Calculated properties

formula & space group & method & atomic volume [Å³ per atom] & experiment \\
\hline
NaBiO$_2$ & No. 15 & HSE06 & 15.9 & volume 15.60 Å³/atom (diffraction) \\